Simulation summary

Task: estimate the vdW-DF2 result for In4Se3 (Pnnm).
Answer: calculated minimum direct energy gap 0.11 eV
Experiment gives In4Se3 (Pnnm) a band gap of 0.65 eV.

Task: estimate the BLYP result for Pt2Al3 (P-3m1).
Answer: mean atomic volume 16.9 Å³ per atom

Task: estimate the HSE06, corrected for spin-orbit coupling result for defect chalcopyrite HgIn2Te4 (I-4).
Answer: heat of formation -0.42 eV/atom

Task: estimate the G0W0 from r²SCAN result for monoclinic gallia (at the r²SCAN equilibrium geometry).
Answer: calculated minimum direct energy gap 4.92 eV
Experimentally, Ga2O3 (C2/m) has a smallest direct gap of 4.9 eV (β, ARPES).

Q: What does r²SCAN give for D022 tantalum trialuminide (I4/mmm)?
A: The lattice constant a is 3.836 Å and the unit cell dimension c is 8.505 Å.
As measured, it has a = 3.84, c = 8.56 Å (DO22).

Q: What does r²SCAN-L give for rock-salt sodium iodide?
A: The lattice constant a is 6.432 Å.
In experiments on it, a = 6.46 Å (300 K).

Q: What does PET-OMAD, Reuss's bound at 300 K, on a structure that the potential relaxed and DFT didn't give for monoclinic zinc tungsten oxide?
A: The B0 is 140 GPa.
Measurements on it find a bulk modulus of 145 GPa (wolframite, powder, high-pressure x-ray diffraction).

Q: What does r²SCAN+D4 give for CaSnO3 (Pnma)?
A: The calculated energy band gap is 3.31 eV.
When it is measured, the optical gap is 4.44 eV (perovskite).

Q: What does PBE+U give for orthorhombic sodium trifluoromanganate (Pnma)?
A: The lattice constant a is 5.848 Å, the cell parameter along the b axis is 8.153 Å and the unit cell dimension c is 5.632 Å.
As measured, it has a = 5.747, b = 8.004, c = 5.548 Å (diffraction, on the paper's own axes).

Q: What does PBE+D3 give for rhombohedral copper(I) ferrite?
A: The lattice constant a is 3.024 Å and the unit cell dimension c is 17.161 Å.
Experimentally, it has a = 3.035, c = 17.166 Å (delafossite).

Q: What does PBE give for orthorhombic titanium monoboride (Pnma)?
A: The lattice constant a is 6.112 Å, the cell parameter along the b axis is 3.053 Å and the unit cell dimension c is 4.567 Å.
Experiment gives it a = 6.12, b = 3.06, c = 4.56 Å (diffraction, on the paper's own axes).

Task: estimate the G0W0 from r²SCAN+U result for inverse spinel NFO (Imma) (at the r2SCAN+U geometry).
Answer: calculated energy band gap 2.74 eV

Q: What does AFQMC give for cubic beryllium telluride (F-43m) (at the r²SCAN equilibrium geometry) (remark: in a supercell of 8 atoms, carried to the infinite crystal by the RPA)?
A: The mean atomic volume is 22.3 Å³ per atom.

Task: estimate the G0W0 from HSE06 result for alpha-magnesium dihydride (P42/mnm) (at the r²SCAN equilibrium geometry).
Answer: calculated minimum direct energy gap 7.46 eV

Q: What does HSE06 give for monteponite (cadmium(II) oxide)?
A: The mean atomic volume is 13.0 Å³ per atom.
In experiments on it, the volume is 12.94 Å³/atom (diffraction).

Task: estimate the revPBE result for filled skutterudite LaRu4P12.
Answer: net spin moment 0.00 μB per atom

Task: estimate the LAK result for cubic perovskite rubidium cobalt trifluoride.
Answer: heat of formation -2.81 eV/atom

Task: estimate the RPBE result for rhombohedral thallium arsenic selenide (R3m) (remark: it relaxed far from the starting structure).
Answer: isotropic modulus of rigidity 0.823 GPa, isotropic Young's modulus 2.16 GPa, ν (polycrystalline) 0.312, elastic stiffness coefficient c11 5.2 GPa, elastic stiffness coefficient c12 1.6 GPa and elastic stiffness coefficient c13 1.2 GPa
In experiments on Tl3AsSe3 (R3m), the C11 is 33.9 GPa (acoustic velocity).

Task: estimate the HSE06 result for TaFe2 (P63/mmc).
Answer: heat of formation -0.01 eV/atom
When it is measured, the formation enthalpy is -13.8 kcal/mol (298 K).

Q: What does optB86b-vdW give for Cu2O(SO4) (C2/m)?
A: The spin moment at the Cu site is 0.49 μB.
Experimentally, Cu2O(SO4) (C2/m) has an ordered moment of 0.86 μB (monoclinic dolerophanite, for Cu, 1.5 K, neutron powder diffraction).

Q: What does BEEF-vdW give for inverse spinel magnesium ferrite (Imma)?
A: The calculated energy band gap is 0.00 eV.

Q: What does revPBE+D3 give for DyFeO3 (Pnma)?
A: The high-frequency dielectric constant is 11.2.

Task: estimate the PBE0 result for Sr2SnSe5 (P21212).
Answer: mean atomic volume 27.7 Å³ per atom
In the lab, it shows a volume of 26.77 Å³/atom (293 K, diffraction).

Q: What does PBE0 give for orthorhombic Th2Se5 (Pbcn)?
A: The heat of formation is -1.77 eV/atom.